{"formula": "tetragonal ordered Zr4Hf0.5Ti0.5Ga", "sg": "I4/mmm", "xc": "r²SCAN", "volume per atom [Å^3/atom]": 21.3}
{"formula": "tetragonal Zr2AuAg", "sg": "P4/mmm", "xc": "AM05", "volume per atom [Å^3/atom]": 19.0}
{"formula": "monoclinic CdZn3Hg2S5Se", "sg": "Cm", "case": "(001) biaxial strain, ε = +1.2%", "xc": "LDA", "volume per atom [Å^3/atom]": 22.2}
{"formula": "rhombohedral ZnIn2TiO6", "sg": "R3", "case": "uniaxial [0001] strain of -4.5%, laterally clamped", "xc": "SevenNet-l3i5 (machine-learned potential)", "strain energy [meV/atom]": 3.500, "uniaxial stress σ (positive in tension) [GPa]": -2.780}
{"formula": "tetragonal ordered Ga0.6Al0.4Bi", "sg": "I-4m2", "xc": "optB88-vdW", "calculated E_gap [eV]": 0.00}
{"formula": "tetragonal Ta4Nb2Mo5W", "sg": "I4/mmm", "xc": "r²SCAN", "electronic DOS in a window of about ±0.4 eV centered on the Fermi energy [states/eV per atom]": 0.720, "highest Γ-point phonon frequency of the simulation cell [1/cm]": 253.8, "mixing energy relative to Ta2NbMo3 and Ta2NbW3 in the P4/mmm structure [meV/atom]": 0.079}
{"formula": "orthorhombic Ba3GeO", "sg": "Imma", "measured": "Ba3GeO (Pnma): optical gap 0.58 eV (at an unstated temperature, by diffuse reflectance, on a polycrystal)", "xc": "HSEsol+SOC", "calculated minimum direct energy gap [eV]": 0.202}
{"formula": "Ca2MgPAs", "sg": "Cmc21", "xc": "TPSS", "remark": "doubtful: it includes the strain energy of another functional's geometry", "E_f [eV atom⁻¹]": -1.16}
{"formula": "trigonal Ti3Al3Si2C4", "sg": "P-3m1", "xc": "r2SCAN+SOC", "E_f [eV atom⁻¹]": -0.38}
{"formula": "trigonal AuPd", "sg": "P3m1", "measured": "AuPd (alloy, Fm-3m): resistivity 23.53 μΩ cm (293 K, recommended value from a critical evaluation of measurements)", "xc": "r²SCAN", "phonon-limited basal-plane resistivity at 300 K [μΩ-cm]": 8.346, "300 K lattice-scattering resistivity along c [μΩ-cm]": 9.754, "electron-phonon coupling parameter": 0.209, "300 K electron mean free path [nm]": 15.34}
{"formula": "Mg2SnGeO6", "sg": "C2/m", "xc": "WC", "remark": "doubtful: it includes the strain energy of another functional's geometry", "mixing energy relative to MgGeO3 and MgSnO3 in the Cmcm structure [meV/atom]": 11.84}
{"formula": "trigonal CdZn2Se2Te", "sg": "P3m1", "xc": "PBEsol", "elastic constant C44 [GPa]": 16.98, "ν_H": 0.333, "longitudinal wave speed c_L in a polycrystal [km/s]": 3.765, "transverse sound velocity v_t of the polycrystalline aggregate [km/s]": 1.882, "elastic Debye temperature θ_D [K]": 212.0}
{"formula": "cubic Rb2HfBr6", "sg": "Fm-3m", "case": "using the Rb2HfCl6 cell parameters", "xc": "rSCAN", "calculated E_gap [eV]": 3.43}
{"formula": "Nb", "sg": "Fd-3m", "measured": "Nb (Im-3m): volume 18.07 Å³/atom (diffraction)", "xc": "PBEsol", "volume per atom [Å^3/atom]": 18.2}
{"formula": "hexagonal SnZnSeTe", "sg": "P63mc", "xc": "r2SCAN+rVV10", "hole effective mass (harmonic mean over directions) [m0]": 0.250}
{"formula": "trigonal SrCoO6Br", "sg": "P312", "xc": "r²SCAN", "static dielectric constant": 10.1}
{"formula": "orthorhombic ZrTe", "sg": "Pnma", "case": "using the TiTe cell parameters", "xc": "r²SCAN", "lowest zone-center optical phonon frequency (negative if imaginary) [1/cm]": 71.17}
{"formula": "tetragonal ordered Sn0.5Ge0.5O2", "sg": "I-4m2", "xc": "PET-OMAD-S (machine-learned potential)", "average κ_L at 300 K [W/m·K]": 11.45, "300 K lattice thermal conductivity (LTC) transverse to the c axis [W/m·K]": 11.73, "c-axis κ_lat at 300 K [W/m·K]": 10.87, "Tr(κ_L)/3 at 300 K with zero isotopic mass variance [W/m·K]": 11.60}
{"formula": "monoclinic Na2Cu2ZrSe4", "sg": "C2/m", "case": "using the Na2Cu2ZrS4 cell parameters", "xc": "PBEsol", "lowest zone-center optical phonon frequency (negative if imaginary) [1/cm]": 69.17}
{"formula": "cubic LuPd2Sn", "sg": "Fm-3m", "case": "+2.25% [001]/[110] shear strain", "xc": "r²SCAN", "⟨d_NN⟩ [Å]": 2.844, "shortest Sn–neighbor distance in the first coordination shell [Å]": 2.832, "distance from tin to the furthest atom in its first coordination sphere [Å]": 2.948}
{"formula": "Sr4ZnIn", "sg": "P4/mmm", "xc": "LDA", "volume per atom [Å^3/atom]": 33.5}
{"formula": "rhombohedral PtNi3O6", "sg": "R3", "xc": "r²SCAN", "CBM effective mass [m0]": 2.41}
{"formula": "Li2InBiTe4", "sg": "P2/m", "xc": "BEEF-vdW", "E_f [eV atom⁻¹]": -0.51}
{"formula": "orthorhombic Li3Nb3FeOs2Sn3", "sg": "Imm2", "xc": "mBEEF", "remark": "doubtful", "CBM effective mass [m0]": 0.39}
{"formula": "tetragonal CuHg2AlTe4", "sg": "I-42m", "xc": "MACE-MPA-0 (machine-learned potential)", "E_f [eV atom⁻¹]": -0.27}
{"formula": "cubic ZrPdAuZn", "sg": "F-43m", "xc": "PBEsol", "remark": "without LO-TO splitting", "ω_max(Γ) [1/cm]": 178}
{"formula": "hexagonal NaH", "sg": "P63/mmc", "xc": "HSE06", "calculated E_gap [eV]": 3.44}
{"formula": "chalcopyrite CuGaTe2", "sg": "I-42d", "xc": "r²SCAN", "volume per atom [Å^3/atom]": 27.3}
{"formula": "tetragonal AuAg2Zn", "sg": "I4/mmm", "case": "using the AuCu2Zn cell parameters", "xc": "r2SCAN+rVV10+SOC", "calculated E_gap [eV]": 0.00}
{"formula": "hexagonal HfVSe2Te2", "sg": "P-6m2", "case": "using the HfMoSe2Te2 cell parameters", "xc": "r2SCAN+rVV10", "net magnetic moment μ [μB per atom]": 0.19}
{"formula": "orthorhombic Ca6HfSe5S3", "sg": "Fmm2", "xc": "LDA", "volume per atom [Å^3/atom]": 24.4}
{"formula": "tetragonal GaAl2As2P", "sg": "I-4m2", "xc": "r²SCAN", "CBM effective mass [m0]": 0.34}